Simulation summary

Task: estimate the DFT-PBE result for L21 NbFe2Al (+1.5% biaxial strain in the (001) plane, other dimensions held).
Answer: lowest optical phonon at the zone centre (negative if imaginary) 212.8 cm⁻¹

Q: What does DFT-PBEsol give for HfRh3 [Pm-3m] (at 15 GPa)?
A: The lattice constant a is 3.820 Å, the density is 14.51 g/cm³, the mean distance to the nearest neighbour is 2.701 Å, the shortest distance from Rh to its first shell of neighbours is 2.701 Å, the longest distance from Rh to its first shell of neighbours is 2.701 Å and the change in volume is -5.190 %.
Experimentally, HfRh3 (Cu3Au type, Pm-3m) at ambient pressure has a = 3.911 Å.

Q: What does DFT (LDA) give for Sc2GaAl3N6 [P3m1, No. 156]?
A: The lowest optical phonon at the zone centre (negative if imaginary) is 105.2 cm⁻¹, the mean electronic relative permittivity is 7.500 and the long-wavelength refractive index (mean over directions) is 2.739.

Q: What does HSE06@PBE give for ordered Ge0.5Si2.5N4 [I-4, No. 82] (+0.75% uniaxial strain along [110])?
A: The calculated band gap is 5.21 eV.

Q: What does DFT-PBE give for ordered GaP0.4As0.4Sb0.2 [R3m, No. 160] (remark: doubtful: it includes the strain energy of another functional's geometry)?
A: The energy of formation is -0.27 eV per atom.

Q: What does DFT-PBE give for cubic perovskite barium titanium oxide (remark: doubtful)?
A: The hole mass (harmonic mean over directions) is 1.206 m_e.

Q: What does DFT-PBEsol give for a 2D sheet of ordered HfS0.5Se1.5?
A: The mean distance to the nearest neighbour is 2.590 Å, the height between the outermost atoms is 3.182 Å, the lattice constant a is 3.681 Å, the lattice constant b is 6.372 Å and the mean distance from the Hf site to its 6 nearest neighbours is 2.624 Å.

Q: What does r2SCAN0 give for LiZnN [P4/nmm] (remark: doubtful: it includes the strain energy of another functional's geometry)?
A: The energy relative to the F-43m order is 97.92 meV/atom.

Q: What does HSE03 give for ordered Al0.5In1.5O3 [R3, No. 146] (+1.6% biaxial strain in the (0001) plane, other dimensions held)?
A: The calculated smallest direct gap is 2.743 eV.

Task: estimate the PET-OMAD-S (machine-learned potential) result for Ga4Al2N5P [P3m1, No. 156].
Answer: volume 12.2 Å³ per atom

Task: estimate the DFT-PBE result for In2S (diindium sulfide) [Pn-3m, No. 224] (remark: doubtful).
Answer: density of states within about 0.2 eV of the Fermi level 0.957 states/eV per atom

Task: estimate the PBE+U result for AgCrS2 [R3m] (-1% biaxial strain in the (0001) plane).
Answer: volume 18.8 Å³ per atom
In the lab, unstrained AgCrS2 (R3m) shows a volume of 18.11 Å³/atom (diffraction).

Q: What does DFT-PBE give for NiSb (nickel monoantimonide) [P6_3/mmc, No. 194] (started as wurtzite)?
A: The density is 7.029 g/cm³, the mean distance to the nearest neighbour is 2.516 Å, the lattice constant a is 4.359 Å, the lattice constant c is 5.183 Å and the shortest distance from Ni to another atom is 2.516 Å.
Measurements on NiSb (breithauptite, P63/mmc) find a density of 8.42 g/cm³ (natural mineral, minor Co and As).

Q: What does DFT-PBE give for TiO2 (titania) [C2/c, No. 15]?
A: The volume is 24.8 Å³ per atom.
When TiO2 (P42/mnm) is measured, the volume is 10.38 Å³/atom (diffraction).

Task: estimate the DFT-PBEsol result for Ba2ZrPbO6 [P4/mmm, No. 123] (+1% biaxial strain in the (110) plane, other dimensions held).
Answer: mean electron mass 0.28 electron masses

Q: What does DFT-PBEsol give for Fe5ZnO8 [F-43m, No. 216] (+1% uniaxial strain along [111]) (remark: not the ground state)?
A: The lattice constant a is 8.076 Å, the density is 5.960 g/cm³, the mean distance to the nearest neighbour is 1.914 Å, the shortest distance from O to its first shell of neighbours is 1.901 Å, the longest distance from O to its first shell of neighbours is 1.943 Å and the mean transverse strain is -0.430 %.

Q: What does DFT-PBEsol give for Na2CO3 (soda ash) [C2/m, No. 12]?
A: The lowest optical phonon at the zone centre (negative if imaginary) is -72.32 cm⁻¹, the mean electronic relative permittivity is 2.377 and the long-wavelength refractive index (mean over directions) is 1.542.
As measured, it has a refractive index of 1.535 (powder).

Q: What does PBE+D3(BJ) give for SbTaBi2Cl2 [P-6m2, No. 187]?
A: The volume is 23.9 Å³ per atom.

Q: What does HSE06@PBE give for ordered Ga0.5Al0.5P0.75As0.25 [Cm, No. 8] (+1% uniaxial strain along [001])?
A: The calculated smallest direct gap is 1.891 eV.

Q: What does PBE+D3(BJ) give for ZrSnS2Se2 [P2/m, No. 10] (+1.5% biaxial strain in the (100) plane)?
A: The lattice constant a is 5.811 Å, the lattice constant b is 3.752 Å, the lattice constant c is 6.580 Å, the density is 5.003 g/cm³, the mean distance to the nearest neighbour is 2.630 Å and the shortest distance from Se to its first shell of neighbours is 2.693 Å.

Q: What does DFT-PBEsol give for ordered Ba0.5Sr0.5TiO3 [Fm-3m, No. 225] (-4.5% uniaxial strain along [111])?
A: The hole mass (harmonic mean over directions) is 1.137 m_e, the energy relative to the unstrained cell is 24.98 meV/atom and the uniaxial stress, positive in tension is -14.42 GPa.

Task: estimate the DFT (r2SCAN) result for simple cubic Ge [Pm-3m].
Answer: volume 19.2 Å³ per atom
In the lab, Ge (Fd-3m) shows a volume of 22.64 Å³/atom (298 K, diffraction).

Task: estimate the DFT (r2SCAN) result for Mg2Cd3O5 [Imm2].
Answer: mean electron mass 0.23 electron masses

Q: What does DFT-PBE give for ordered Hf0.75Zr0.25O2 [Pmm2, No. 25] (-1.6% biaxial strain in the (001) plane)?
A: The energy relative to the unstrained cell is 10.81 meV/atom and the mean in-plane stress, positive in tension is -9.405 GPa.